Calculated properties

Within r²SCAN, the Na$_{5}$Ta$_{12}$N$_{20}$(15$\bar{3}$) surface (No. 12) is found to have an E$_{surf}$ of 0.98 J/m^2.
the TiTaN$_{3}$(01$\bar{1}$2) surface (No. 161) was studied in r²SCAN, where its E$_{surf}$ equals 1.48 J/m^2.
Within rev-vdW-DF2, α-GeTe (No. 160) is found to have a magnetic moment per atom of 0.00 Bohr magnetons per atom.
Within r²SCAN, MnPt$_{12}$Sn$_{3}$ (No. 123) is found to have a formation energy of -0.42 eV atom⁻¹.
Within HSE, MgSnP2 (Pna21) is found to have a calculated direct gap E$_{g}$^dir of 2.21 eV, a calculated band gap including spin-orbit coupling of 2.20 eV, a ρ of 3.41 g/cm³ and an energy above the convex hull of competing phases of -2 meV/atom.
The (0001) surface of Hf4OsIrPd2Sn2AsTe (R3m) was studied in r²SCAN (remark: may be polar), where its E$_{surf}$ equals 1.51 J/m^2.
Ta$_{2}$O$_{5}$ (No. 119) was studied in r²SCAN, where its average volume per atom equals 13.9 Å³ per atom. Experiment gives Ta2O5 (Pmmm) a volume of 12.73 Å³/atom (diffraction).
Mg7HfSn7GeF48 (R3) was studied in HSE, where its calculated bandgap equals 4.79 eV.
Rh$_{2}$TlAl (No. 123) was studied in r²SCAN, where its elastic shear modulus equals 58 GPa and its Young's modulus E equals 156 GPa.
Within r²SCAN, the (10-10) surface of LiFeO2 (P63mc) is found to have an E$_{surf}$ of 1.13 J/m^2.
Within RPBE, the RhTi$_{3}$Se$_{6}$(0001) surface (No. 148) is found to have an E$_{ads}$(H) from RPBE of 0.06 eV.
Tl$_{16}$La$_{16}$PdTi$_{15}$O$_{64}$ (No. 99) was studied in r2SCAN+U+rVV10, where its calculated bandgap equals 1.97 eV.
Co2IrPt2 (I4/mmm) was studied in r²SCAN, where its largest atomic magnetic moment equals 2.11 Bohr magnetons, its saturation magnetisation μ_0M_s equals 0.00 T, its abs((N_↑ − N_↓)/(N_↑ + N_↓)) at E$_{F}$ equals 0.00 % and its E(lowest non-FM order) − E(FM) equals -9 meV per magnetic atom.
Within r2SCAN+U, Sr2TaVO6 (I4/mmm) is found to have a magnetic moment per atom of 0.00 Bohr magnetons per atom.
Within HSE06+D3, Ag$_{2}$Mo$_{4}$S$_{9}$ (No. 4) is found to have a calculated bandgap of 1.50 eV.
Within r²SCAN, Mg$_{31}$SnO$_{32}$ (No. 221) is found to have a formation energy of -2.89 eV atom⁻¹.
Within r2SCAN+rVV10, AlNbTe$_{2}$Br$_{5}$ (No. 12) is found to have a calculated bandgap of 0.79 eV.
Within r²SCAN, HfNiAl (P-62m) is found to have an elastic shear modulus of 80 GPa and a Young's modulus E of 205 GPa.
Interstitial H (H$_\text{i}$) in TlPb$_{15}$Te$_{16}$ (No. 229) was studied in r²SCAN, where its binding energy (BE) of one additional H atom equals -0.48 eV, its relaxation volume Ω$_{rel}$ of an interstitial hydrogen atom equals 21.5 Å³ and its M$_{tot}$(host cell + one H atom) − M$_{tot}$(host cell) equals 0.00 Bohr magnetons.
Al$_{3}$S$_{4}$Cl (No. 5) was studied in r²SCAN, where its bulk elastic modulus equals 18 GPa.
Within r²SCAN, Mg2HgAl2Se6 (C2) is found to have a formation energy of -1.04 eV atom⁻¹.
Tl$_{2}$CS$_{3}$ (No. 63) was studied in r2SCAN+rVV10, where its average volume per atom equals 24.8 Å³ per atom.
AcCu8In7O16 (Cmcm) was studied in HSE, where its formation energy equals -1.33 eV atom⁻¹.
Within r²SCAN, the Zn$_{4}$GeS$_{6}$(110) surface (No. 122) is found to have an E$_{surf}$ of 0.58 J/m^2.
Within r2SCAN+rVV10, Sr3SbAs (Pnma) is found to have a magnetic moment per atom of 0.00 Bohr magnetons per atom.
Within r²SCAN, the (110) surface of Sc7Pd39BeSn8Si (Imm2) is found to have an E$_{surf}$ of 1.37 J/m^2.
Within r²SCAN, the NiPt$_{2}$B(102) surface (No. 62) (slab: large) is found to have an E$_{ads}$ of H$_{2}$O (r2SCAN) of -1.03 eV, an E$_{ads}$ of NH$_{3}$ (r2SCAN) of -1.44 eV and an E$_{ads}$(H$_{2}$O) − E$_{ads}$(NH$_{3}$) (r2SCAN) of 0.41 eV.
Within r²SCAN, LiTcO$_{4}$ (No. 2) is found to have a magnetic moment per atom of 0.00 Bohr magnetons per atom.
Within r²SCAN, the (110) surface of Pb2HfO4 (P42/mbc) is found to have an E$_{vac}$ − E$_{VBM}$ of 5.10 eV.
InTe (No. 225) was studied in r2SCAN+rVV10, where its formation energy equals -0.39 eV atom⁻¹. When InTe (I4/mcm) is measured, the formation enthalpy is -17.2 kcal/mol (298 K).
the hcp Ti(10$\bar{1}$3) surface was studied in r²SCAN, where its vacuum work function equals 3.51 eV. In experiments on Ti (P63/mmc), the work function is 4.3 eV (approximate value).
Within r2SCAN+rVV10, InAl$_{7}$Sb$_{8}$ (No. 5) is found to have an elastic shear modulus of 31 GPa and a Young's modulus E of 78 GPa.